Computed values

We ran PET-MAD-S 1.6 (machine-learned potential) on Ga2ScB3N6 (P3m1) and found that its formation energy from the elements is -0.7 eV per atom.

When Li2NbO6Ta (R3, rhombohedral) (biaxially strained by +1% in the (0001) plane) is calculated with DFT-PBE, the lattice parameter along the a axis is 5.302 Å, the c lattice constant is 14.41 Å, the calculated density is 5.446 g cm⁻³, the avg. NN distance rNN is 1.970 Å, the minimum distance from Nb to its nearest neighbors is 1.906 Å and the longest Nb bond length in the first coordination shell is 2.144 Å.

When ordered Ga0.5In0.5N (P4/mmm, tetragonal) (in the GaScN2 lattice) is calculated with PW91 (remark: doubtful), the N(E) within ~0.2 eV of EF is 0.091 states/eV per atom.

When TaNbO5 (Pm) (+1% biaxial strain in the (001) plane) is calculated with HSE06@PBE, the calculated E_gap is 3.5 eV.

When La2O6PbSn (R-3, rhombohedral) is calculated with DFT-PBE, the formation energy from the elements is -2.4 eV per atom.

When GePt4V (P-6m2, hexagonal) (biaxially strained by -1.2% in the (0001) plane) is calculated with AM05, the magnetic moment per atom is 0.2 Bohr magnetons per atom.

We ran DFT-PBE on O4TiV (Pc, monoclinic) ([010] axis strained uniaxially by -2.25%) and found that its N(E) within ~0.4 eV of EF is 0.355 states/eV per atom, its spin polarization near the Fermi level is 92.09 % and its maximum spin magnetic moment on a single atom is 0.913 μ_B.

In the lab, unstrained TiO2 (rutile, P42/mnm) shows a highest zone-centre phonon of 826 cm⁻¹ (Raman). We ran DFT (LDA) on rutile titanium dioxide (P4_2/mnm, tetragonal) (+3% (100) biaxial strain, out-of-plane dimension fixed) (remark: without LO-TO splitting) and found that its highest-frequency Γ mode without LO–TO splitting is 752 cm⁻¹.